We ran GGA-PBE on Pb3Ge13 (P3m1) (at 1 GPa) and found that its volume is 26.7 Å³ per atom. When Au6AsPO8 (P23) is calculated with SevenNet-l3i5 (machine-learned potential), the volume is 15.6 Å³ per atom. When HfZrN (Pm) is calculated with r²SCAN, the volume is 15.7 Å³ per atom. When ZrAlB4 (Pmmm) (-1% biaxial strain in the (001) plane) is calculated with GGA-PBEsol, the volume is 9.1 Å³ per atom. When Mg3Zn3Al4N8 (C2) (ε_[010] = -1.5%, uniaxial) is calculated with r²SCAN, the volume is 11.1 Å³ per atom. When Pb3ZrNb2O9 (P4/mmm) (biaxially strained by +2% in the (001) plane) is calculated with r²SCAN, the volume is 14.1 Å³ per atom. We ran optB88-vdW on gallium mononitride (P-6m2) and found that its volume is 13.8 Å³ per atom. Measurements on GaN (P63mc) find a volume of 11.52 Å³/atom (diffraction). We ran SevenNet-l3i5 (machine-learned potential) on SnSi2Ge3 (P3m1) (ε_[0001] = +2%, uniaxial) and found that its volume is 24.4 Å³ per atom. We ran GGA-PBE on Mg3O2Te (P-3m1) and found that its volume is 14.7 Å³ per atom. When CdZnTe2 (P-4m2) is calculated with PBEsol+D3(BJ), the volume is 29.7 Å³ per atom. When HfVS3Se (P3m1) is calculated with DFT-LDA, the volume is 18.8 Å³ per atom. We ran GGA-PBE on Mn3Fe3GaSi (R3m) (ε_[0001] = +1%, uniaxial) (remark: doubtful) and found that its volume is 11.7 Å³ per atom. We ran PET-OMAD-S (machine-learned potential) on HfZr3Si8 (Amm2) and found that its volume is 16.2 Å³ per atom. We ran PET-OMat-S+D3(BJ) (machine-learned potential) on MoSeTe (P6_3mc) (biaxially strained by +1.6% in the (0001) plane) and found that its volume is 22.3 Å³ per atom. We ran GGA-PBEsol on CsTlNb2O7 (P4/mmm) and found that its volume is 15.4 Å³ per atom. When alpha-elemental tantalum is calculated with revPBE, the volume is 18.5 Å³ per atom. In experiments on it, the volume is 18.06 Å³/atom (diffraction). When YCdSn2 (Amm2) is calculated with GGA-PBEsol, the volume is 26.0 Å³ per atom. When InY2AlN4 (P3m1) (+0.5% biaxial strain in the (0001) plane) is calculated with GGA-PBEsol, the volume is 15.4 Å³ per atom. We ran DFT-LDA on ZnSnO2 (P4/nmm) and found that its volume is 13.7 Å³ per atom. We ran PET-OMat-S (machine-learned potential) on SnSi6C7 (R3m) (biaxially strained by +1% in the (0001) plane) and found that its volume is 11.5 Å³ per atom. We ran GGA-PBEsol on GeSi5N8 (Pm) (biaxially strained by +0.5% in the (010) plane) and found that its volume is 10.9 Å³ per atom. When Ag5SbS4 (Cmc21) is calculated with PET-OMAD-S (machine-learned potential), the volume is 19.9 Å³ per atom. In the lab, it shows a volume of 20.80 Å³/atom (diffraction). We ran DFT-LDA on Al2Cu (P4/mmm) and found that its volume is 15.5 Å³ per atom. Experiment gives Al2Cu (I4/mcm) a volume of 14.96 Å³/atom (diffraction). When PbHfNSb (P3m1) is calculated with GGA-PBE, the volume is 23.9 Å³ per atom. When Sc2GaN3 (C2/c) is calculated with GGA-PBE, the volume is 11.0 Å³ per atom. We ran GGA-PBEsol on Sn2Pb5Si (P3m1) and found that its volume is 36.5 Å³ per atom. We ran GGA-PBE on Ta2Ti2CN3 (Pmm2) and found that its volume is 10.4 Å³ per atom. We ran DFT-LDA on CoSb6Te2 (P-62m) (at 1 GPa) and found that its volume is 24.6 Å³ per atom. We ran GGA-PBEsol on ferric niobate (Cmmm) (biaxially strained by +1% in the (001) plane) (remark: not the ground state) and found that its volume is 11.2 Å³ per atom. When unstrained FeNbO4 (P2/c) is measured, the volume is 10.82 Å³/atom (diffraction). When cadmium selenate (Cmcm) (ε_[100] = +0.75%, uniaxial) is calculated with GGA-PBE, the volume is 15.2 Å³ per atom. We ran EAM (force field) on FePtNi2 (Pmma) and found that its volume is 11.7 Å³ per atom. When AuTe2I (Pmma) (biaxially strained by -1.5% in the (010) plane) is calculated with PBE+D3(BJ), the volume is 30.2 Å³ per atom. Experimentally, unstrained AuTe2I (Pmma) has a volume of 30.24 Å³/atom (diffraction).